Crystal, Space group, System, Functional, Result, observed
Lu1 Te2 Tl1, R3̄m, -, r²SCAN+rVV10, density ρ 7.94 g/cm³; energy above the convex hull of competing phases -51 meV atom⁻¹; cohesive energy per atom 4.12 eV per atom, "density 7.73 g/cm³ (α-NaFeO2 type, X-ray density)"
MnCoB, Pmma, -, r²SCAN, largest site-resolved magnetic moment 3.37 Bohr magnetons; μ0M 0.00 T; absolute DOS spin polarization at EF 0.0 %; E(lowest non-FM order) − E(FM) -5.5 meV per magnetic atom, -
H-LaBO3, P21/m, -, HSE06, computed smallest direct gap 6.55 eV, -
K2 O10 P1 V3, Pna2₁, -, r²SCAN+U, ΔEf -2.52 eV per atom, -
C2 Ta3 W1, P3m1, -, r²SCAN, atomic volume 13.4 Å3/atom, -
K1 Nb1 O2, P6₃/mmc, -, HSEsol, net spin moment 0.00 Bohr magnetons per atom, -
Li1 N1 Sr1, Pnma, -, r²SCANh, ΔEf -0.59 eV per atom, -
Hf5Si3, P63/mcm, compare: mixture, LDA against the same mixture, ΔE_LDA vs. competing-phase mixture 35 meV atom⁻¹, -
ordered PBr₀.₅Cl₃.₅, P2₁, -, r²SCAN+D4, atomic volume 28.7 Å3/atom, -
O1 V1, P6₃/mmc, -, r²SCANh, largest site-resolved magnetic moment 2.09 Bohr magnetons; μ0M 0.00 T; E(lowest non-FM order) − E(FM) -599 meV per magnetic atom, -
As2 Ba1 Rb4, Pnma, -, r²SCAN+rVV10, atomic volume 43.1 Å3/atom, -
Cu3 Gd2 Pt2 Zn5, R3m, -, r²SCAN+rVV10, largest site-resolved magnetic moment 7.05 Bohr magnetons; μ0M 0.01 T; absolute DOS spin polarization at EF 16 %; E(lowest non-FM order) − E(FM) -7.1 meV per magnetic atom, -
Ag1 Eu1 P1, P6₃/mmc, -, PBE, atomic volume 22.3 Å3/atom, volume 22.46 Å³/atom (diffraction)
POBr3, Pnma, -, r²SCAN+rVV10, atomic volume 27.2 Å3/atom, volume 29.13 Å³/atom (diffraction)
Nb1 Ni2 Sc1 Sn2, R3m, -, r²SCAN, net spin moment 0.00 Bohr magnetons per atom, -
Ba2 Cd1 Ir1, P6₃/mmc, -, r²SCAN, ΔEf -0.21 eV per atom, -
Hg1 S4 Si1 Sr1, Ama2, -, HSE06, computed smallest direct gap 3.33 eV, -
Ga1 O3 Sb1, R3̄, -, r²SCAN+D4, atomic volume 14.7 Å3/atom, -
B2 Eu1 H2 O3, P6₃cm, -, r²SCAN, largest site-resolved magnetic moment 6.79 Bohr magnetons; μ0M 1.13 T; E(lowest non-FM order) − E(FM) 2 meV per magnetic atom, -
ordered Sn₀.₅Ge₀.₅S, Cm, -, HSE06 with spin-orbit coupling, "valley splitting at the valence band maximum (HSE06) 27 meV; HSE06 lowest direct band gap minus fundamental band gap, both including spin–orbit coupling 0.08 eV", -
O4 S1 Y2 Zr1, R3̄m, -, r²SCAN, ΔEf -3.55 eV per atom, -
I4 Tl1 Y1, P2₁/c, -, r²SCAN, density ρ 4.86 g/cm³; energy above the convex hull of competing phases 14 meV atom⁻¹; cohesive energy per atom 3.21 eV per atom, -
LaTa2O6, P4/mmm, -, PBE, atomic volume 14.2 Å3/atom, -
Mn1 Na8 O1, P3̄m1, -, r²SCAN, ΔEf -0.35 eV per atom, -
Cr1 Li2 Rb3 Te4, P2₁/m, -, r²SCAN, ΔEf -0.95 eV per atom, -
Pb3 Y5, P6₃/mcm, -, r²SCAN, largest site-resolved magnetic moment 0.06 Bohr magnetons; μ0M 0.02 T; absolute DOS spin polarization at EF 2 %; E(lowest non-FM order) − E(FM) 0.0 meV per magnetic atom, -
Be1 O6 P2, P2₁/c, start: r²SCAN, G0W0 from r²SCAN, minimum direct band gap Eg (G0W0 on r2SCAN) 10.16 eV; lowest direct bandgap relative to the fundamental bandgap (one-shot GW from r2SCAN) 0.02 eV, -
B4 C1 Ta2 V1, P6₃/mmc, -, r²SCAN, ΔEf -0.72 eV per atom, -
Fr4 S5 Sn2, P1̄, -, r²SCAN, computed VBM–CBM gap 2.55 eV, -
CeNiBN, P4/nmm, -, PBE, net spin moment 0.00 Bohr magnetons per atom, -
F6 Li1 V2, R3, -, r²SCAN+U, largest site-resolved magnetic moment 2.10 Bohr magnetons; μ0M 0.56 T; E(lowest non-FM order) − E(FM) 4 meV per magnetic atom, -
Na3 O3 Sc1, P6₃/mcm, -, r²SCAN, atomic volume 14.5 Å3/atom, -